Computed values

LDA run on B2 CoAl [Pm-3m] finished: average DOS within approximately ±0.2 eV of the Fermi level = 0.467 states/eV per atom, Fermi velocity averaged over the Fermi surface = 3.098 10⁵ m/s
GGA-PBE run on ZrO2 [P42/nmc], +0.75% biaxial strain in the (110) plane finished: a-axis length = 3.631 Å, length of lattice vector c = 5.320 Å, volumetric mass density = 5.835 g/cm^3, avg. NN distance rNN = 2.079 Å, d_min(O–first shell) = 2.079 Å, distance from O to its farthest first-shell neighbor = 2.079 Å; vs experiment: unstrained ZrO2 (P42/nmc): a = 3.592, c = 5.179 Å (diffraction); unstrained ZrO2 (tetragonal, P42/nmc): density 6.1 g/cm³ (high-temperature form)
PW91 run on ordered Sc0.5Al0.5N [P-4m2] finished: directional harmonic mean hole mass ⟨1/mh*⟩⁻¹ = 1.931 m0
GGA-PBEsol run on hafnium molybdenum nitride (HfMoN2) [Pnnm], -0.5% uniaxial strain along [010] finished: a-axis length = 5.033 Å, lattice parameter b = 5.707 Å, length of lattice vector c = 2.973 Å, volumetric mass density = 11.76 g/cm^3, avg. NN distance rNN = 2.214 Å, d_min(N–first shell) = 2.213 Å